DFT results

## ordered ZnTe<sub>0.5</sub>Se<sub>0.5</sub> (space group P-4m2)
DD-RSH-CAM results
computed smallest direct gap: 2.377 eV
experiment: ZnTe0.5Se0.5 (alloy, F-43m): band gap = 2.12 eV

## Pb4SnSe3Te2 (space group I4mm), +2% biaxial strain in the (001) plane
sX-LDA results
computed smallest direct gap: 0.578 eV

## Hf2PtS6 (space group C2/m), at 6 GPa
HSE06+D3(BJ) results
computed smallest direct gap: 1.140 eV
directional harmonic mean hole mass ⟨1/m<sub>h</sub>*⟩⁻¹: 0.610 m_e

## β-beryllium nitride, +3% biaxial strain in the (0001) plane
optB88-vdW results
computed smallest direct gap: 4.712 eV
experiment: Be3N2 (Ia-3): band gap = 3.8 eV (film, ellipsometry)

## Cd3BeS2Te2 (space group Pm), -0.75% biaxial strain in the (001) plane
HSE results
computed smallest direct gap: 1.257 eV
directional harmonic mean hole mass ⟨1/m<sub>h</sub>*⟩⁻¹: 0.315 m_e
energy difference ΔE with respect to the unstrained lattice: 1.079 meV/atom
average in-plane normal stress (+ tensile, − compressive): -0.723 GPa

## C<sub>2</sub>H<sub>6</sub>Br<sub>5</sub>SeTa (space group Cmc2<sub>1</sub>)
vdW-DF-cx results
computed smallest direct gap: 1.904 eV

## C10H4F2O2Te (space group Pnma)
DSH results
computed smallest direct gap: 5.271 eV

## Cu2ZnSnS2Se2 (space group P1)
GGA-PBEsol results
remark: doubtful: the gap is so narrow that the bands may be crossed or inverted
computed smallest direct gap: 0.056 eV